Within LDA+SOC, InGaS2 (P-6m2) (on the lattice of InGaSe2) is found to have a computed minimum vertical band gap of 0.330 eV. Within PET-OMAD-S (machine-learned potential), monoclinic PbSnCa4O8 (P2/m) (biaxially strained by -1% in the (100) plane) is found to have an atomic volume of 13.1 Å3/atom. Within revPBE, a two-dimensional (2D) nanosheet of SnPbO2 is found to have a computed minimum vertical band gap of 2.373 eV. Within CHGNet 0.3.0 (machine-learned potential), trigonal Ga2ScYO6 (P-3m1) (biaxially strained by +3% in the (10-10) plane) is found to have an atomic volume of 12.4 Å3/atom. Within PET-OMAD-S (machine-learned potential), trigonal TiSi2NbC4 (P3m1) (biaxially strained by -2.4% in the (0001) plane) is found to have a strain energy Es of 15.96 meV/atom and a mean in-plane stress σ∥ (positive = tensile) of -9.088 GPa. Within r2SCAN, orthorhombic ZnSnO3 (zinc metastannate) (Pnma) is found to have an atomic volume of 11.0 Å3/atom. Ba2ZnTeO6 (Fm-3m) (+2% biaxial strain in the (001) plane, other dimensions held) was studied in PBE, where its strain energy Es equals 7.601 meV/atom and its mean in-plane stress σ∥ (positive = tensile) equals 3.889 GPa. Within PBE, monoclinic ordered Ba2ZnAs0.5P0.5Bi (Cm) is found to have an a-axis lattice constant of 15.61 angstrom, a cell length b of 6.886 angstrom, a c-axis length of 7.134 angstrom, a ρ_calc of 5.832 g/cm³, a mean distance to the closest neighbouring atom of 2.937 angstrom and a ∠(a, c) of the conventional cell of 116.6 degrees. Within vdW-DF-cx, monoclinic ZrSiO4 (zirconium silicate) (P2) (remark: doubtful: it includes the strain energy of another functional's geometry) is found to have a formation energy of -2.95 eV atom⁻¹. Experiment gives ZrSiO4 (zircon, I41/amd) a formation enthalpy of -2033.4 kJ/mol. cubic AlMg (Fd-3m) was studied in PBE, where its atomic volume equals 19.5 Å3/atom. In2BiBr (Imm2) (+0.75% biaxial strain in the (001) plane) was studied in PET-OMat-S (machine-learned potential) (remark: doubtful: it relaxed to a cell whose proportions differ from the given one's by over 8%), where its atomic volume equals 32.7 Å3/atom. Within PBE, K2Ag2GeSe4 (Fddd) is found to have a lowest zone-centre optic mode frequency (negative when imaginary) of 23.70 cm^-1. rhombohedral Cd5LiO3F5 (R3m) (biaxially strained by -0.5% in the (0001) plane) was studied in PBEsol, where its out-of-plane strain ε⊥ for the (0001) orientation equals 0.566 %. LaYAl2O6 (Imm2) was studied in r2SCAN (remark: without LO-TO splitting), where its highest-frequency Γ mode without LO–TO splitting equals 763 cm^-1. double perovskite WCdBa2O6 was studied in HSE06, where its computed energy gap equals 4.51 eV. Within PET-OMAD-S (machine-learned potential), Ca6As2Cl3Br3 (P4mm) is found to have a G_VRH of 25.45 GPa, a Young's modulus E in the Hill approximation of 62.74 GPa and a ΔE vs. P-4m2 order of 0.215 meV/atom. Within PBE, SiGe (P1) is found to have an atomic volume of 19.9 Å3/atom. orthorhombic ordered In0.75Al0.25P0.5Sb0.5 (Amm2) was studied in PBE, where its lowest zone-centre optic mode frequency (negative when imaginary) equals 35.03 cm^-1. cubic BaFCl (F-43m) was studied in PET-OMAD-S (machine-learned potential), where its atomic volume equals 26.5 Å3/atom. Experimentally, BaFCl (P4/nmm) has a volume of 23.25 Å³/atom (diffraction). Within revPBE, olivine-type CdLiPO4 (remark: doubtful: it includes the strain energy of another functional's geometry) is found to have a formation energy of -1.85 eV atom⁻¹. Cs2HfCl6 (Fm-3m) was studied in PBE, where its ν (Hill average) equals 0.283, its longitudinal wave velocity of the polycrystalline aggregate equals 2.024 km s⁻¹, its transverse elastic wave velocity in the polycrystal equals 1.114 km s⁻¹ and its θD from the mean sound velocity equals 113.8 K. Ca3Fe6NiB2 (R-3m) was studied in PBE, where its largest on-site spin moment equals 2.070 μ_B. Within PBEsol, monoclinic Al2Mg2Ba (Cm) is found to have an atomic volume of 26.9 Å3/atom. YSc2N3 (I4/mmm) was studied in r2SCAN, where its G_VRH equals 146.3 GPa, its Young's modulus E in the Hill approximation equals 349.1 GPa, its c11 equals 387.5 GPa, its c12 equals 82.35 GPa and its c13 equals 97.79 GPa.